DFT results

Calculations on β-brass (ZnCu) (Pm-3m, No. 221) with WC (remark: doubtful: the pseudopotential, basis or grid may have caused an error) yield a highest zone-centre vibration of the computed cell of 280.8 cm⁻¹.
Calculations on Ga4AlP2Bi3 (R3m) with r²SCAN yield a formation energy of -0.13 eV per atom.
With HSE, we obtain for ScAuS2 (R3m) a volume of 20.7 Å³ per atom.
Calculations on cubic BeZn3S4 (P-43m, No. 215) with r2SCAN+D3(BJ)-ATM yield a static dielectric constant of 8.2.
With HSE, we obtain for monoclinic Lu2Ge2O7 (C2/m, No. 12) an electron effective mass of 0.40 electron masses.
Calculations on tetragonal La3YSc4Sb4 (I4mm, No. 107) (sheared by +1.8% between the [001] and [100] axes) with GGA-PBEsol yield a lowest optical phonon at the zone centre (negative if imaginary) of 72.12 cm⁻¹.
Calculations on tetragonal AlP (P4_2/mnm, No. 136) with GW (G0W0 from LDA) yield a calculated smallest direct gap of 2.635 eV. In experiments on AlP (F-43m), the smallest direct gap is 3.56 eV (300 K).
Calculations on 1T-HfS2 (P-3m1) (at 4 GPa) with r2SCAN+rVV10 yield a calculated smallest direct gap of 1.983 eV.
Calculations on rhombohedral MoPd2 (R-3m, No. 166) with PET-MAD-S 1.6 (machine-learned potential) yield a volume of 15.3 Å³ per atom.
Calculations on trigonal SrZnO2 (P3_121, No. 152) with vdW-DF-cx yield a volume of 15.1 Å³ per atom. Experimentally, SrZnO2 (Pnma) has a volume of 13.90 Å³/atom (diffraction).
With HSE, we obtain for hexagonal HfNbC2 (P-6m2, No. 187) a density of states within about 0.2 eV of the Fermi level of 0.221 states/eV per atom and a mean Fermi velocity of 7.328 10⁵ m/s.
Calculations on BaAu2Ga2 (I4/mmm) with HSE12s yield a calculated band gap of 0.00 eV.
With GGA-PBEsol, we obtain for orthorhombic Y2GeSi2 (Immm, No. 71) a formation energy of -0.79 eV per atom.
With r²SCAN, we obtain for cubic Zr3Ga (Pm-3m, No. 221) (lattice parameters set to Zr3Sn values) a calculated band gap of 0.00 eV.
Calculations on rhombohedral Sb3Al2PAs4 (R3m, No. 160) with r²SCAN yield a density of states within about 0.2 eV of the Fermi level of 0.326 states/eV per atom.
With DFT-LDA, we obtain for cubic YScF6 (Fm-3m, No. 225) (remark: without LO-TO splitting) a highest zone-center phonon of 637 cm⁻¹.
Calculations on TiSe2 (P21/c) with GGA-PBEsol yield a formation energy of -0.99 eV per atom.
With r²SCAN, we obtain for GaAl5N5P (P3m1) a volume of 11.8 Å³ per atom.
With vdW-DF3-opt1, we obtain for orthorhombic Zn2AsN3 (Cmc2_1, No. 36) a volume of 11.6 Å³ per atom.
Calculations on rhombohedral CdHgZn5Te7 (R3m, No. 160) with HSE yield a formation energy of -0.55 eV per atom.
With GGA-PBEsol, we obtain for YZn2Ga2 (I4/mmm) a lowest optical phonon at the zone centre (negative if imaginary) of 76.08 cm⁻¹.
With SCAN, we obtain for tetragonal HfZrMoNi (P4mm, No. 99) a density of states within about 0.2 eV of the Fermi level of 0.835 states/eV per atom and a mean Fermi velocity of 3.547 10⁵ m/s.
With DFT-LDA, we obtain for orthorhombic WMoAl2 (Pmmm, No. 47) (remark: without LO-TO splitting) a highest zone-center phonon of 388 cm⁻¹.
Calculations on monoclinic Ge2STe (Cm, No. 8) (+1% (100) biaxial strain) with GGA-PBEsol yield an energy relative to the unstrained cell of 1.392 meV/atom and a mean in-plane stress, positive in tension of 0.977 GPa.